First-principles data

When bulk ZrO2 (monoclinic, P21/c) is measured, the smallest direct gap is 5.3 eV (electron energy loss spectroscopy). Calculations on a m-ZrO2(010) slab (10.4 Å thick) with vdW-DF-cx yield a calculated minimum direct energy gap of 2.257 eV.